compound; space group; system; experimental value; functional; remark; result
orthorhombic As₄Ba₃Li₄; Immm; calculated at 600 K; -; r2SCAN; -; "median phonon mean free path for heat conduction 8.3 nm; median phonon group velocity (heat-carrying modes) 2.1 km/s; τ_median of heat-conducting phonons 3.7 ps"
LiPN2; I-42d; at 600 K; -; r2SCAN; -; "lattice thermal conductivity κL of an individual 100 nm crystallite along the a axis 13 W/m·K; b-axis κph within one 100 nm crystallite 13 W/m·K; κL ∥ c (within one 100 nm grain) 14 W/m·K"
rhombohedral GeMnSe₃; R3̄; calculated at 300 K; -; r2SCAN+rVV10; -; "50% quantile of the κL-weighted phonon frequency distribution for a 100 nm grain size 49 cm^-1; 90% quantile of the κL-weighted phonon frequency distribution for a 100 nm grain size 92 cm^-1"
monoclinic Ca₃Ga₂N₄; C2/c; -; -; r2SCAN; -; "dω_max/dP 7.4 cm-1/GPa; −∂ln ν/∂ln V for the topmost phonon mode 1.27; minimum mode Grüneisen parameter for frequencies at or above 50 cm-1 0.68; bulk modulus 116 GPa"
ScAl3N4; Cm; at 600 K; -; r2SCAN; -; "lattice thermal conductivity κL 36 W/m·K; lattice contribution to thermal conductivity in the isotopically pure limit 36 W/m·K; lattice thermal conductivity at a grain size of 100 nm 23 W/m·K; lattice thermal diffusivity 11 mm²/s; constant-volume heat capacity 3.22 MJ/(m³ K); heat-capacity-weighted anharmonic phonon linewidth as a percentage of frequency 0.77"
CaMnSnO4; Imma; at 600 K; -; r2SCAN+U; -; "cubic force at classical thermal amplitudes (% of harmonic) 23; percentage contribution of four-phonon processes to the scattering of heat-carrying phonons 9; coherence contribution to lattice thermal conductivity in percent 18"
trigonal BaGe₄O₉; P321; Ba 3d core level, reference: barium, in space group 229; -; r2SCAN; -; "VBM-referenced binding energy (BE) 778.13 eV; core-level shift -2.37 eV; initial-state contribution to the core-level shift -4.73 eV; screening contribution to the core-level shift 2.36 eV"
Ag4HfTe4; I-42m; electrons; -; HSE06 + spin-orbit coupling; -; "thermoelectric power at 300 K and a carrier density of 1e+18 cm⁻³ -590 uV/K; thermoelectric power at 300 K and a carrier density of 1e+19 cm⁻³ -393 uV/K; thermoelectric power at 300 K and a carrier density of 1e+20 cm⁻³ -204 uV/K; thermoelectric power at 300 K and a carrier density of 1e+21 cm⁻³ -48 uV/K"
monoclinic F₆GeTe₂Zn₃; C2; -; -; r2SCAN; -; low-frequency dielectric constant 10.0
D019 Mn₃Sn; -; -; bulk modulus = 64.5 GPa (hexagonal kagome, antiferromagnetic, single crystal, 300 K, resonant ultrasound spectroscopy); r2SCAN; -; "dω_max/dP 5.1 cm-1/GPa; −∂ln ν/∂ln V for the topmost phonon mode 1.70; minimum mode Grüneisen parameter for frequencies at or above 50 cm-1 0.8; bulk modulus 76 GPa"
rhombohedral NiO₂₄P₆Ti₃V₂; R3; calculated at 300 K; -; r2SCAN+U; -; "50% quantile of the κL-weighted phonon frequency distribution for a 100 nm grain size 76 cm^-1; 90% quantile of the κL-weighted phonon frequency distribution for a 100 nm grain size 190 cm^-1"
rhombohedral AsCdInS; R3m; hole carriers; -; r2SCAN + spin-orbit coupling; The undoped crystal's own electrons and holes change the coefficient by 10 μV/K or more up to 10¹⁸ per cm³ at 600 K and up to 10¹⁹ at 900 K, and the second set's often at heavier doping and lower temperature too. Those values, of which some even have their sign reversed, hang on the gap, and on giving electrons and holes the same relaxation time. r2SCAN usually makes a gap too narrow. HSE06 gives these bands a gap of 0.80 eV; "thermoelectric power at 300 K and a carrier density of 1e+18 cm⁻³ 361 uV/K; thermoelectric power at 300 K and a carrier density of 1e+19 cm⁻³ 186 uV/K; thermoelectric power at 300 K and a carrier density of 1e+20 cm⁻³ 90 uV/K; thermoelectric power at 300 K and a carrier density of 1e+21 cm⁻³ 36 uV/K"
Sr3Pt2O6; C2/c; at 300 K; -; r2SCAN; -; "lattice thermal conductivity κL of an individual 100 nm crystallite along the a axis 4.1 W/m·K; b-axis κph within one 100 nm crystallite 2.3 W/m·K; κL ∥ c (within one 100 nm grain) 4.0 W/m·K"
KLuS2; R-3m; at 600 K; -; r2SCAN; -; "phonon frequency at which cumulative κ_lat reaches 50% of the total 61 cm^-1; phonon frequency at which cumulative κ_lat reaches 90% of the total 123 cm^-1"
HoCuGe; P63/mmc; holes; -; HSE06; -; "thermoelectric power at 900 K and a carrier density of 1e+18 cm⁻³ -30 uV/K; thermoelectric power at 900 K and a carrier density of 1e+19 cm⁻³ -30 uV/K; thermoelectric power at 900 K and a carrier density of 1e+20 cm⁻³ -30 uV/K; thermoelectric power at 900 K and a carrier density of 1e+21 cm⁻³ -16 uV/K"
orthorhombic CdLi₂S₄Si; Pmn2₁; -; -; r2SCAN; -; "average phonon frequency of the Li atoms 335 cm^-1; average phonon frequency of the Cd atoms 95 cm^-1; average phonon frequency of the Si atoms 394 cm^-1; average phonon frequency of the S atoms 248 cm^-1"
FeOCl; Pmmn; at 600 K; -; r2SCAN+U+rVV10; -; "lattice thermal conductivity κL of an individual 100 nm crystallite along the a axis 4.8 W/m·K; b-axis κph within one 100 nm crystallite 4.2 W/m·K; κL ∥ c (within one 100 nm grain) 0.47 W/m·K"
InSbSe4; P2/m; -; -; r2SCAN + spin-orbit coupling; The undoped crystal's own electrons and holes change the coefficient by 10 μV/K or more up to 10²⁰ per cm³ at 300 K, up to 10²¹ at 600 K and up to 10²¹ at 900 K, and the second set's often at heavier doping and lower temperature too. Those values, of which some even have their sign reversed, hang on the overlap, and on giving electrons and holes the same relaxation time. r2SCAN can close a real gap. HSE06 gives these bands a gap of 0.11 eV; "Seebeck coefficient at zero doping and 300 K with 1/τ(E) ∝ DOS(E) -39 uV/K; Seebeck coefficient at zero doping and 600 K with 1/τ(E) ∝ DOS(E) -77 uV/K; Seebeck coefficient at zero doping and 900 K with 1/τ(E) ∝ DOS(E) -76 uV/K"
RbCdAuS2; Pcca; -; -; r2SCAN+rVV10; -; "single-axis rms displacement u_rms (Rb, 298 K) 0.177 Å; single-axis rms displacement u_rms (Cd, 298 K) 0.161 Å; single-axis rms displacement u_rms (Au, 298 K) 0.155 Å; single-axis rms displacement u_rms (S, 298 K) 0.151 Å"
triclinic Ba₂CaO₆Re; P1̄; -; -; PBEsol+U; -; maximum polar LO phonon wavenumber 651 cm^-1
monoclinic AgBaBiTe₃; P2₁/m; hole carriers; -; r2SCAN + spin-orbit coupling; The undoped crystal's own electrons and holes change the coefficient by 10 μV/K or more up to 10¹⁸ per cm³ at 300 K, up to 10¹⁹ at 600 K and up to 10²⁰ at 900 K, and the second set's often at heavier doping and lower temperature too. Those values, of which some even have their sign reversed, hang on the gap, and on giving electrons and holes the same relaxation time. r2SCAN usually makes a gap too narrow. HSE06 gives these bands a gap of 0.54 eV; "maximum PF/τ at 300 K 8.7 ×10¹⁰ W/(m K² s); maximum PF/τ at 600 K 12 ×10¹⁰ W/(m K² s); maximum PF/τ at 900 K 12 ×10¹⁰ W/(m K² s)"
orthorhombic Dy₂OS₂; Pnma; calculated at 600 K; -; r2SCAN; -; "50% quantile of the κL-weighted phonon frequency distribution for a 100 nm grain size 57 cm^-1; 90% quantile of the κL-weighted phonon frequency distribution for a 100 nm grain size 197 cm^-1"
Rb2CuRhCl6; Fm-3m; -; -; r2SCAN; -; "single-axis rms displacement u_rms (Rb, 298 K) 0.146 Å; single-axis rms displacement u_rms (Cu, 298 K) 0.137 Å; single-axis rms displacement u_rms (Rh, 298 K) 0.094 Å; single-axis rms displacement u_rms (Cl, 298 K) 0.144 Å"
triclinic O₁₂PRbS₂Sb₂; P1̄; hole carriers; -; r2SCAN + spin-orbit coupling; -; "maximum PF/τ at 300 K 8.9 ×10¹⁰ W/(m K² s); maximum PF/τ at 600 K 9.9 ×10¹⁰ W/(m K² s); maximum PF/τ at 900 K 11 ×10¹⁰ W/(m K² s)"